{"formula": "Na4Hg4TeSe3", "sg": "No. 8", "xc": "r²SCAN", "ε∞ (isotropic average)": 6.075, "mean long-wavelength refractive index": 2.465}
{"formula": "MnP-type tungsten phosphide", "xc": "PET-OMat-S (machine-learned potential)", "volume per atom [Å^3/atom]": 15, "measured": "volume = 14.39 Å³/atom (diffraction)"}
{"formula": "TiRh2Zn", "sg": "No. 123", "xc": "r²SCAN", "remark": "doubtful", "Drude plasma energy ħω_p along the c axis [eV]": 1.184, "c-axis resistivity–mean free path product [10⁻¹⁶ Ω m²]": 106.4}
{"formula": "CaGeN", "sg": "P4/nmm", "case": "+2% uniaxial strain along [001]", "xc": "MACE-MPA-0 (machine-learned potential)", "volume per atom [Å^3/atom]": 16}
{"formula": "Na2HgGeSSe3", "sg": "No. 8", "xc": "PET-OMat-S (machine-learned potential)", "volume per atom [Å^3/atom]": 27}
{"formula": "La2C2N4ClF", "sg": "No. 6", "xc": "LDA", "computed energy gap [eV]": 3.2}
{"formula": "VAu4", "sg": "No. 139", "case": "(001)-plane biaxial strain: -1.5%", "xc": "PBEsol", "lowest ω_opt(Γ) (< 0 if imaginary) [cm^-1]": 40.67}
{"formula": "Ba4N2HBr", "sg": "No. 166", "xc": "MACE-MPA-0 (machine-learned potential)", "enthalpy of formation [eV atom⁻¹]": -0.9}
{"formula": "YCuOSe", "sg": "No. 129", "case": "P = 7.5 GPa", "xc": "r²SCAN", "volume per atom [Å^3/atom]": 15}
{"formula": "Co6SiGe2", "sg": "No. 189", "xc": "r²SCAN", "remark": "doubtful", "volume per atom [Å^3/atom]": 11}
{"formula": "Li2PtH6", "sg": "Fm-3m", "xc": "r²SCAN", "lowest ω_opt(Γ) (< 0 if imaginary) [cm^-1]": 45.19, "ε∞ (isotropic average)": 3.847, "mean long-wavelength refractive index": 1.961, "birefringence Δn (ne − no)": 0.000}
{"formula": "MgGeN2 (magnesium germanium nitride)", "sg": "No. 166", "case": "-3% biaxial (10-10) strain at constant perpendicular cell length", "xc": "TASK", "computed energy gap [eV]": 4.1, "measured": "MgGeN2 (Pna21): band gap = 4.28 eV (film, optical transmittance)"}
{"formula": "HfTa2C3", "sg": "No. 71", "xc": "r²SCAN", "density of states N(E) averaged over approximately EF ± 0.2 eV [states/eV per atom]": 0.263}
{"formula": "luzonite-type InGa3P4", "sg": "P-43m", "xc": "r²SCAN", "remark": "without LO-TO splitting", "highest phonon wavenumber at q = 0 (without LO–TO splitting) [cm^-1]": 368}
{"formula": "Cd3Au2Zn", "sg": "No. 123", "xc": "PET-OMAD-S (machine-learned potential)", "elastic modulus C11 [GPa]": 89.33, "elastic modulus C12 [GPa]": 92.46, "elastic modulus C13 [GPa]": 89.34, "elastic modulus C33 [GPa]": 148.3, "elastic modulus C44 [GPa]": 37.57}
{"formula": "BaAuMg2Si", "sg": "No. 107", "xc": "HSE06", "lowest ω_opt(Γ) (< 0 if imaginary) [cm^-1]": 82.46}